Simulation summary

Task: estimate the DFT (PBEsol) result for a substitutional Pd impurity at the Pt site (Pd_Pt) (next to 12 Cu) in intermetallic Pt₃AgCu₈ (space group Pmmm) (1 in 12).
Answer: substitution energy E_sub 0.1 eV

Task: estimate the r²SCAN+D3(BJ)-ATM result for a nanosheet of WMo₃Se₄Te₄ (space group Cm) (2 layers) (remark: doubtful).
Answer: direction-averaged hole mass mh (harmonic mean) 1.815 m_0

Task: estimate the DFT (LDA) result for hafnium zirconium niobium nitride (Hf₂ZrNbN₄) (space group P6̄m2).
Answer: density of electronic states g(E) within roughly 0.4 eV on either side of the Fermi level 0.347 states/eV per atom

Task: estimate the hybrid DFT (HSE06) result for Pb substituting for Ti in Ruddlesden-Popper Sr2TiO4 (space group I4/mmm) (1 in 5).
Answer: calculated widest band gap in the vicinity of the Fermi level 4.046 eV and calculated HOMO-LUMO gap 4.046 eV
As measured, undoped Sr2TiO4 (I4/mmm) has a band gap of 3.52 eV (powder, 295 K, diffuse reflectance).

Task: estimate the DFT (r2SCAN) result for the (100) surface of NbSn2 (space group I4/mmm) (5.4 Å film).
Answer: density of electronic states g(E) within roughly 0.2 eV on either side of the Fermi level 0.641 states/eV per atom

Task: estimate the r²SCAN+D3(BJ)-ATM result for magnesium bismuth telluride (Mg₇BiTe₈) (space group Cm) (close pair).
Answer: calculated widest band gap in the vicinity of the Fermi level 1.032 eV and calculated HOMO-LUMO gap 1.032 eV

Task: estimate the DFT (LDA) result for a (100)-oriented surface of barium oxide (Ba₂O) (space group P4/nmm) (12.6 Å film).
Answer: density of electronic states g(E) within roughly 0.2 eV on either side of the Fermi level 0.972 states/eV per atom

Task: estimate the vdW-DF3-opt2 result for the (101) surface of Sc5IrNi4 (space group P4/mmm) (9.2 Å film) (remark: doubtful: it includes the strain energy of another functional's geometry).
Answer: surface energy per unit area 2.1 J/m²

Task: estimate the DD-RSH-CAM result for a neutral Sc vacancy in Mg2ScSbO6 (space group R3) (40-atom cell).
Answer: calculated HOMO-LUMO gap 4.356 eV, net spin magnetization integrated over the cell 3 μ_B and max. atomic spin moment ms 0.822 μ_B

Task: estimate the HSE06+D3(BJ) result for a substitutional Br impurity at the Te site (Br_Te) (site 3 of 3) in zirconium telluride (ZrTe₃) (space group P2₁/m) (1 in 24) (remark: doubtful).
Answer: density of electronic states g(E) within roughly 0.4 eV on either side of the Fermi level 0.199 states/eV per atom

Task: estimate the DFT (LDA) result for calcium gold aluminum germanide (Ca₃AuAl₃Ge₂) (space group P31m).
Answer: density of electronic states g(E) within roughly 0.4 eV on either side of the Fermi level 0.218 states/eV per atom

Task: estimate the DFT (LDA) result for intermetallic TiCo₆Al₅ (space group Cmmm) (remark: doubtful: it includes the strain energy of another functional's geometry).
Answer: formation energy from the elements -0.6 eV atom⁻¹

Task: estimate the DFT (PBEsol) result for the neutral C interstitial (Cᵢ) in calcium palladium gold silicide (Ca₂Pd₃AuSi₄) (space group P4̄m2) (30-atom cell).
Answer: density of electronic states g(E) within roughly 0.4 eV on either side of the Fermi level 0.418 states/eV per atom

Task: estimate the PBEsol+D3 result for barium bismuth oxide (Ba₅Bi₂O₂) (space group C2/m).
Answer: formation energy from the elements -1.8 eV atom⁻¹

Q: What does DFT (PBEsol) give for a substitutional P impurity at the Se site (P_Se) in NpOSe (space group P4/nmm) (1 in 8)?
A: The substitution energy E_sub is 1.6 eV.

Q: What does DFT (r2SCAN) give for a substitutional Ag impurity at the Cu site (Ag_Cu) in copper chromium oxide (CuCr₂O₄) (space group I4₁/amd) (1 in 4)?
A: The unit cell dimension a is 5.929 Å, the cell length c is 8.335 Å, the average of the 4 shortest interatomic distances from the doping site is 2.147 Å and the lattice volume change on a per-atom basis is 2.608 %.